monoclinic Tb₂CoGeO₆ [P2₁/c] by r2SCAN+rVV10 -> cell volume per atom 11 Å^3/atom
TlNbI3Br3 [R3], (20-25) surface by r2SCAN+rVV10 -> specific surface energy 0.2 J/m²
Sr2NiPdH6 [Fm-3m] by r2SCAN, from the optical spectrum -> plasma frequency of the conduction electrons 4.40 eV
half-Heusler IrHfSb by r2SCAN -> net magnetization 0.0 μ_B/atom
Rb2Sn4TeBr8 [I4/m] by HSEsol -> high-frequency dielectric constant 4.49, lowest zone-centre optical mode frequency 16 1/cm, highest optical phonon frequency for q → 0 including the nonanalytic term 185 1/cm
beta-selenium dioxide (110) surface by r2SCAN+rVV10 -> E<sub>vac</sub> − E<sub>VBM</sub> 7.8 eV
GaAsHI [P3m1] by r2SCAN with independent particles and HSE06's gap, where absorption reaches 1 per μm -> optical absorption edge taken at α = 1 μm⁻¹ 1.25 eV
La<sub>2</sub>PoTe<sub>3</sub> [P-4m2] by r2SCAN+rVV10 -> ΔH<sub>f</sub> -1.6 eV/atom
YPtSe [P4/nmm] by r2SCAN, intrinsic part, bands filled at 300 K -> spin Hall conductivity σ<sub>SH</sub> from the r2SCAN meta-GGA 55 ħ/e S/cm
ordered AgZnGe<sub>0.5</sub>Si<sub>0.5</sub>Te<sub>3</sub> [P2<sub>1</sub>] by r2SCAN -> ΔH<sub>f</sub> -0.2 eV/atom
Zn<sub>4</sub>BiSb<sub>7</sub>O<sub>16</sub> [Pm] by r2SCAN+rVV10 -> cell volume per atom 15 Å^3/atom
V<sub>4</sub>NbB<sub>6</sub> [Cmmm] by r2SCAN -> photon-energy span of the hyperbolic band 0.00 eV, metric chroma (C*) 3, L* 77, a* 0.00, CIELAB yellow-blue coordinate b* 3, smallest eigenvalue of the plasma frequency tensor 3.79 eV
Nb4PTe4 [Pbam] by r2SCAN+rVV10 -> transport spin polarization (negative if minority spins dominate) 0.00 %, root-mean-square band velocity at E<sub>F</sub> 2.71 10⁵ m/s, lowest plasma frequency ω<sub>p</sub> along any direction 0.62 eV, resistivity × mean free path (ρλ) 78.0 10⁻¹⁶ Ω m², best-axis resistivity scaling figure of merit ρ<sub>0</sub> × λ 38.7 10⁻¹⁶ Ω m², ρ<sub>0λ</sub> along the worst transport axis 206.8 10⁻¹⁶ Ω m²
Ni<sub>2</sub>BaGe<sub>2</sub> (001) surface [I4/mmm], non-spin-polarized by r2SCAN -> specific surface energy 0.8 J/m²
Na5Cd12In12 [I-43m], pH: 7 by a Pourbaix diagram (r2SCAN, with tabulated energies of ions and oxides) -> ΔG<sub>pbx</sub> (pH 7, 1.23 V) 3.54 eV/atom, fraction of atoms, not counting oxygen and hydrogen, that pass into solution or the gas phase at pH 7 and a potential of 1.23 V 59 %, V(O-containing solid products)/V(parent) at pH 7, E = 1.23 V 1.1
CsAgCdTe2 [Pnma], temperature: 300 by HSE06+D3 -> phonon thermal conductivity in the direction of highest conductivity at 300 K from HSE06 Boltzmann transport calculations 0.66 W/(m·K), orientation-averaged phonon thermal conductivity at 300 K excluding phonon-isotope scattering (BTE with the HSE06 hybrid functional) 0.61 W/(m·K), four-phonon scattering fraction for heat-carrying phonons at 300 K (BTE, HSE06) 15.4 %, phonon mean free path at 50% cumulative lattice thermal conductivity at 300 K (BTE, HSE06) 14.8 nm, κ<sub>ph</sub>(300 K) along a from HSE06 Boltzmann transport calculations 0.51 W/(m·K), lattice thermal conductivity along the b axis at 300 K from the Boltzmann transport equation with HSE06 0.66 W/(m·K)